First-principles data

KDyTe₂ (R3̄m), U: 5, valence: 3 / r2SCAN+U, with Dy³⁺ and U = 5 eV / energy position of the topmost occupied 4f state from r²SCAN+U -4.9 eV / r2SCAN+U energy of the lowest unoccupied 4f state 1.6 eV
Sr₂RuNbO₆ (P2₁/c) / r2SCAN / largest local moment 0.62 μ_B / saturation magnetization 0.09 T / energy by which FM order is favored over the best competing order 21 meV per magnetic atom
Cs₃Cu₂Br₆ (I4/mmm) / r2SCAN / largest local moment 0.17 μ_B / saturation magnetization 0.00 T / spin polarization ratio at the Fermi energy (absolute value) 0.00 % / energy by which FM order is favored over the best competing order -5 meV per magnetic atom
Sc₃Sn (P6₃/mmc) / r2SCAN / bulk modulus K 72 GPa
Cs₄BaI₆ (R3̄c) / r2SCAN / G-modulus 5 GPa / Young's modulus E 13 GPa
Ca₃Ga₂P₄ (C2/c) / r2SCAN+rVV10 / Wulff shape elongation 1.05 / flatness of the Wulff construction 1.11 / dominant facet family's share of the equilibrium crystal shape (ECS) area 22 % / Wulff-shape surface energy Σγ_hkl A_hkl/ΣA_hkl 0.838 J/m² / formation energy E_f of 5 nm NPs -0.902 eV per atom / sphericity of the equilibrium crystal shape 0.92
BaNi2Si (Pmmn) / r2SCAN / theoretical density 5.94 g/cm³ / E_compound − E_competing phases -41 meV atom⁻¹ / E_coh per atom 4.47 eV per atom / electronic DOS g(E_F) 0.40 per eV per atom
samarium scandate (100) (Pnma) / r2SCAN / surface energy γ 1.39 J/m²
Hf₃Zr₂Ge₃ (0001) (P6₃/mcm) / r2SCAN / surface energy γ 1.78 J/m²
LaLuO3 (Pnma) / DD-RSH-CAM with spin-orbit coupling / computed minimum direct energy gap less the fundamental gap with the dielectric-dependent range-separated hybrid DD-RSH-CAM 0.00 eV
AgCu₃In₄Se₈ (P1) / HSE06 / computed band gap 0.80 eV
indium sulfide (R3̄m) / r2SCAN+rVV10 / average volume per atom 22.4 A^3/atom; vs experiment: In2S3 (R-3c): volume = 21.83 Å³/atom (diffraction)
ThCr2Si2-type PuCo₂Si₂ / r2SCAN / largest local moment 4.70 μ_B / saturation magnetization 0.00 T / spin polarization ratio at the Fermi energy (absolute value) 0.00 % / energy by which FM order is favored over the best competing order -78 meV per magnetic atom
ordered Mg₀.₈Cd₀.₂Se (P3m1), Li_Mg defect / the study of a defect (r2SCAN+rVV10, along one configuration coordinate) / Huang–Rhys parameter S of the defect center 31.7 / acceptor-related photoluminescence bandwidth (room temperature) 0.539 eV
ordered In₀.₁₂₅Ga₀.₈₇₅Sb (F4̄3m) / r2SCAN+rVV10 / G-modulus 32 GPa / Young's modulus E 81 GPa
Mg₄Al (512̄) (C2/m) / r2SCAN+rVV10 / surface energy γ 0.78 J/m²